1. SrHgO2 [P63/mmc]: r2SCAN+D3(BJ)-ATM volume 20.0 Å³/atom; vs lab value: SrHgO2 (P3221): volume = 20.14 Å³/atom (diffraction)
2. Ge1 O4 Sr2 [P2_1/m, no. 11], at 2 GPa: rigid-ion Morse (force field) volume 16.0 Å³/atom
3. NiAu3 [P4/mmm], -3% biaxial strain in the (001) plane: GGA-PBEsol volume 15.2 Å³/atom
4. I2 P1 Rh1 [P3m1, no. 156]: r2SCAN+D3(BJ) volume 25.8 Å³/atom
5. Ir1 W1 [P4/nmm, no. 129]: PET-OMAD-S (machine-learned potential) volume 14.9 Å³/atom; vs lab value: Ir1 W1 (Pmma): volume = 14.78 Å³/atom (diffraction)
6. Cs2 Fe1 Ge1 Te4 [I-42m, no. 121]: PET-OMat-S (machine-learned potential) volume 39.5 Å³/atom
7. As2 Cd1 [I4_122, no. 98]: r²SCAN volume 25.4 Å³/atom
8. In2 Mg1 Se6 Zn2 [P1, no. 1], (100) plane strained biaxially by -1%: GGA-PBEsol volume 25.5 Å³/atom